[PBEsol] NiTe₂ in Pnnm, orthorhombic (remark: without LO-TO splitting): highest Γ-point phonon frequency = 204 cm^-1
[r²SCAN] Mg5S4Se in C2/m (remark: without LO-TO splitting): highest Γ-point phonon frequency = 321 cm^-1
[r²SCAN] Sc₂RhZn in P4/mmm, tetragonal (remark: without LO-TO splitting): highest Γ-point phonon frequency = 265 cm^-1
[PET-OMat-S (machine-learned potential)] BaLaSi₂Ge₂ in P3̄m1, trigonal (remark: without LO-TO splitting): highest Γ-point phonon frequency = 271 cm^-1
[SOGGA] MgCu₂Ga in P4/mmm, tetragonal (remark: without LO-TO splitting): highest Γ-point phonon frequency = 311 cm^-1
[optB88-vdW] BaSbAs in P3m1, trigonal (remark: without LO-TO splitting): highest Γ-point phonon frequency = 107 cm^-1
[r²SCAN+rVV10] MoOBr₂I₂ in C2/m, monoclinic, biaxial ε∥ = +1.5%, (001) plane (remark: without LO-TO splitting): highest Γ-point phonon frequency = 425 cm^-1
[r²SCAN] 6H-SiC (remark: without LO-TO splitting): highest Γ-point phonon frequency = 954 cm^-1; vs expt.: SiC (3-layer polytype, F-43m): highest zone-centre phonon = 795 cm⁻¹ (Raman)
[r²SCAN] Cs₄Au₂PSb in Amm2, orthorhombic (remark: without LO-TO splitting): highest Γ-point phonon frequency = 300 cm^-1
[HSE06] YB in Cmcm (remark: without LO-TO splitting): highest Γ-point phonon frequency = 931 cm^-1
[HSE06] CoAuIn in Imma, orthorhombic (remark: without LO-TO splitting): highest Γ-point phonon frequency = 260 cm^-1
[optPBE-vdW] MgScPtAu in F4̄3m, cubic, with the lattice vectors of MgScPtCu (remark: without LO-TO splitting): highest Γ-point phonon frequency = 287 cm^-1